Q: What does HSE give for marcasite-type FeSe2 (Pnnm) (+1% biaxial strain in the (010) plane)?
A: The theoretical E_g is 1.64 eV.
As measured, unstrained FeSe2 (orthorhombic, Pnnm) has a band gap of 1.0 eV.

Q: What does r²SCAN give for Hf4Ge3C (Pm-3m)?
A: The electronic density of states near the Fermi level (within about 0.4 eV) is 0.195 states/eV per atom.

Q: What does r²SCAN give for Sc2Ni2Ge (Immm)?
A: The lowest zone-center optical phonon frequency (negative if imaginary) is 120.9 cm^-1.

Q: What does r²SCAN give for Ba2MgSbO6 (Fm-3m) (remark: doubtful)?
A: The room-temperature resistivity is 50.6 uOhm cm.

Q: What does GGA-PBEsol give for Mg2ZnO3 (I4/mmm) (+1.2% uniaxial strain along [110]) (remark: without LO-TO splitting)?
A: The top zone-centre optical mode is 559 cm^-1.

Q: What does SevenNet-l3i5 (machine-learned potential) give for Ti6O (P-31m) (-2% biaxial strain in the (11-20) plane) (remark: without LO-TO splitting)?
A: The top zone-centre optical mode is 435 cm^-1.

Q: What does DFT-LDA give for ordered Cd0.625Hg0.375S (P3m1) (-3% biaxial strain in the (0001) plane) (remark: doubtful: the gap is so narrow that the bands may be crossed or inverted)?
A: The theoretical E_g is 0.08 eV.

Q: What does PET-MAD-S 1.6+D3(BJ) (machine-learned potential) give for HgZnSTe (I212121) (-0.75% uniaxial strain along [001])?
A: The V/N is 26.4 Å³ per atom.

Q: What does AM05 give for Sc4Al2CN (P-3m1)?
A: The electronic density of states near the Fermi level (within about 0.2 eV) is 0.606 states/eV per atom.

Q: What does HSE give for Mg3HgSSe3 (Amm2)?
A: The heat of formation is -1.15 eV/atom.

Q: What does HSE give for InGa2P3 (Cmc21) (+2.4% biaxial strain in the (100) plane, other dimensions held)?
A: The theoretical E_g is 1.67 eV.

Q: What does AM05 give for AlInB2PAs3 (Cm) (remark: doubtful: it includes the strain energy of another functional's geometry)?
A: The formation energy referenced to the Cm phases of In2B2PAs3 and Al2B2PAs3 is -5.694 meV per atom.

Task: estimate the PET-MAD-S 1.6 (machine-learned potential) result for AgAuSn (I4mm).
Answer: heat of formation 0.01 eV/atom

Task: estimate the HSE result for tin sesquioxide (Sn2O3) (R-3) (+2.4% biaxial strain in the (0001) plane, other dimensions held).
Answer: theoretical E_g 3.23 eV

Q: What does PET-OMat-S (machine-learned potential) give for layered alpha-lithium aluminum oxide?
A: The V/N is 8.3 Å³ per atom.
When LiAlO2 (P41212) is measured, the volume is 10.52 Å³/atom (diffraction).

Task: estimate the HSE result for Co2AlGe (P4/mmm) (on the lattice of Co2AlSi).
Answer: electronic density of states near the Fermi level (within about 0.2 eV) 0.186 states/eV per atom, spin polarization near the Fermi level 23.50 % and largest local spin magnetic moment μ_spin 0.917 Bohr magnetons

Task: estimate the PET-MAD-S 1.6 (machine-learned potential) result for LiCuZn2 (P63/mmc).
Answer: G_Hill 18.97 GPa, Young's modulus (Voigt–Reuss–Hill average) 51.67 GPa, elastic stiffness coefficient c11 105.9 GPa, elastic stiffness coefficient c12 80.08 GPa, elastic stiffness coefficient c13 30.66 GPa and elastic stiffness coefficient c33 85.57 GPa

Task: estimate the r2SCAN+SOC result for η-AuSn4 (Ccce) (-1.6% uniaxial strain along [001]).
Answer: electronic density of states near the Fermi level (within about 0.2 eV) 0.415 states/eV per atom, E(ε) − E(0) 1.458 meV per atom and uniaxial stress (tension positive) -1.173 GPa

Q: What does GGA-PBEsol give for MgCd2Te3 (Cmc2_1) (on the lattice of MgHg2Te3)?
A: The theoretical E_g is 1.23 eV.

Q: What does r²SCAN give for ordered HgS0.6Te0.4 (Imm2) (remark: without LO-TO splitting)?
A: The top zone-centre optical mode is 263 cm^-1.

Task: estimate the GGA-PBEsol result for BeZn3Se2STe (Cm).
Answer: K_0 66 GPa

Task: estimate the SevenNet-l3i5 (machine-learned potential) result for Al6TeSe5 (C2/m).
Answer: G_Hill 32.77 GPa, Young's modulus (Voigt–Reuss–Hill average) 83.42 GPa, maximum zone-centre vibrational frequency of the computational cell 286.3 cm^-1, formation energy referenced to the Fm-3m phases of AlTe and AlSe 2.416 meV per atom, Poisson's ratio (Voigt–Reuss–Hill average) 0.273 and speed of sound (longitudinal, polycrystalline) 4.817 km/s

Q: What does GGA-PBEsol give for ordered K0.5Li1.5O (Pn-3m) (remark: doubtful)?
A: The reciprocal of the direction-averaged inverse hole effective mass is 4.485 m_0.

Q: What does GGA-PBEsol give for α-PbO2-type GeO2 (Pbcn) (+0.75% biaxial strain in the (001) plane)?
A: The total (electronic + ionic) dielectric constant is 14.7.
In the lab, unstrained GeO2 (P42/mnm) shows a static permittivity of 14.5 (single crystal, in the basal plane, infrared reflectance).